1. cubic perovskite lead(II) titanate: SevenNet-0+D3(BJ) (machine-learned potential) average volume per atom 12.3 A^3/atom [measured: PbTiO3 (P4mm): volume 12.62 Å³/atom (298 K, diffraction)]
2. Mg2CdSnZn4O8 (P1): DFT (PBEsol) calculated E_g 0.94 eV
3. wurtzite magnesium selenide: HSE06@PBE calculated E_g 3.57 eV [measured: MgSe (zincblende, F-43m): band gap 4.0 eV]
4. CrB-type tantalum monoboride(001) surface, slab thickness = 9.4 Å: DFT (PBEsol) WF 3.69 eV [measured: TaB (Cmcm): work function 2.89 eV]
5. moganite (silicon(IV) oxide): HSE06@PBE calculated E_g 7.79 eV [measured: SiO2 (phase not stated): band gap 9.0 eV (indirect)]
6. Mo5N8W3 (Cm, no. 8): DFT-LDA electronic density of states near the Fermi level (within about 0.4 eV) 0.378 states/eV per atom
7. Ag3CuI4 (P-43m, no. 215): B3LYP calculated E_g 2.73 eV
8. B3 beryllium telluride: DFT (PBEsol) calculated E_g 2.96 eV [measured: band gap 2.8 eV]